According to WC, Ba4TiFeTa2O12 (I4/mmm) has a computed E_g of 0.00 eV. At the HSE06@PBE level, a (112̄0)-oriented surface of wurtzite SiGe (P6₃mc) (film thickness: 3.9 Å, termination: H) shows a computed E_g of 3.75 eV. In experiments on Si0.5Ge0.5 (alloy, amorphous), the optical gap is 1.45 eV (film, hydrogenated a-Si,Ge:H, about 50 at.% Ge, glow discharge, Tauc plot). According to HSE06@PBE, Lu3AlO6 (Cm) has a computed E_g of 5.34 eV. At the HSE06@PBE level, a (112̄0)-oriented surface of rhombohedral lead tin oxide (PbSnO₂) (R3m) (7.6 Å slab) shows a computed E_g of 2.04 eV. At the HSE06@PBE level, a (001)-oriented surface of tetragonal GeO₂ (5.8 Å slab) shows a computed E_g of 3.94 eV. As measured, bulk GeO2 (rutile, P42/mnm) has a band gap of 4.68 eV. At the HSE06@PBE level, a (100)-oriented surface of α-cristobalite SiO₂ (7.4 Å slab) shows a computed E_g of 7.52 eV. Experiment gives bulk SiO2 (phase not stated) a band gap of 9.0 eV (indirect). According to PBEsol, a nanosheet of Si₄H (F-terminated in place of the outermost H) has a computed E_g of 0.69 eV. According to PBEsol, a (101)-oriented surface of tetragonal Mn-Sn compound MnSn₂ (I4/mcm) (4.1 Å slab) has a computed E_g of 0.00 eV. At the LDA level, rhombohedral Al₂SnGeO₆ (R3) shows a computed E_g of 1.40 eV. According to PBE+D3, the (100) surface of In2GaAs3 (Imm2) (6.3 Å film) has a computed E_g of 0.35 eV. At the HSEsol level, trigonal Si₂GeSn (P3m1) shows a computed E_g of 0.33 eV. According to HSE06@PBE, a (101̄0)-oriented surface of hexagonal Cd₃Se₂Te (P6₃mc) (3.8 Å slab) has a computed E_g of 2.23 eV. According to HSE06, monoclinic cadmium magnesium tungsten oxide (CdMgW₂O₈) (P2) has a computed E_g of 4.56 eV. At the r2SCAN level, a (010)-oriented surface of orthorhombic Ti-W compound TiW (Cmmm) (4.5 Å slab) shows a computed E_g of 0.00 eV. At the PBEsol level, a (100)-oriented surface of tetragonal CuZrSiAs (P4/nmm) (9.1 Å slab) shows a computed E_g of 0.00 eV. According to r²SCAN+D3(BJ), Hg4TeSO8 (P2) has a computed E_g of 1.50 eV. At the PBE+D3(BJ) level, a nanosheet of orthorhombic titanium molybdenum selenide (TiMoSe₄) (Pmma) (4L) shows a computed E_g of 0.00 eV. At the LDA level, a (001)-oriented surface of monoclinic Al₂Ga₂GeO₈ (C2/m) (7.6 Å slab) shows a computed E_g of 1.18 eV. At the PBEsol level, a (110)-oriented surface of zinc blende CuCl (F4̄3m) (9.4 Å slab) shows a computed E_g of 1.13 eV. As measured, bulk CuCl (sphalerite, F-43m) has a band gap of 3.4 eV (4.2 K, direct). At the non-SCC DFTB+LJ (tight binding) level, a (101̄1)-oriented surface of lonsdaleite (C) (P6₃/mmc) (film thickness: 6.8 Å, termination: H) shows a computed E_g of 8.32 eV. When bulk C (diamond, Fd-3m) is measured, the band gap is 5.47 eV. At the PBEsol level, a (001)-oriented surface of B1 YN (9.7 Å slab) shows a computed E_g of 0.15 eV. Experiment gives bulk YN (Fm-3m) a band gap of 1.5 eV. According to PBEsol, a (110)-oriented surface of Heusler Rh₂MnGe (6.4 Å slab) has a computed E_g of 0.00 eV. At the HSE06@PBE level, a (110)-oriented surface of zinc blende CdSe (8.6 Å slab) shows a computed E_g of 2.15 eV. When bulk CdSe (zincblende, F-43m) is measured, the band gap is 1.7 eV (300 K). According to LDA, the (10-11) surface of Mg3Cd (P63/mmc) (7.4 Å film) has a computed E_g of 0.00 eV. At the HSE06@PBE level, a (0001)-oriented surface of trigonal calcium magnesium antimonide (CaMg₂Sb₂) (P3̄m1) (14.9 Å slab) shows a computed E_g of 1.87 eV. According to HSE06@PBE, a nanosheet of orthorhombic magnesium tin oxide (MgSn₅O₆) (Pmm2) (2L) has a computed E_g of 1.63 eV. At the HSEsol level, trigonal Al₂PSb (P3m1) shows a computed E_g of 0.95 eV. According to HSE06@PBE, monoclinic ZnP₂O₆ (C2/c) has a computed E_g of 6.56 eV. According to PBE, a (101̄1)-oriented surface of corundum-type In₂O₃ (R3̄c) (9.2 Å slab) has a computed E_g of 0.88 eV. Experimentally, bulk In2O3 (corundum type, R-3c) has a band gap of 3.0 eV (approximate). At the PBE+D3(BJ) level, a nanosheet of 1T-SnSe₂ (3L) shows a computed E_g of 0.65 eV. In experiments on bulk SnSe2 (P-3m1), the band gap is 1.0 eV. At the PBE level, the (110) surface of zinc-blende SnC (F-43m) (3.6 Å film, hydrogen-capped) shows a computed E_g of 3.22 eV. According to PBE, orthorhombic cadmium mercury selenide (CdHgSe₂) (Pmn2₁) has a computed E_g of 0.00 eV.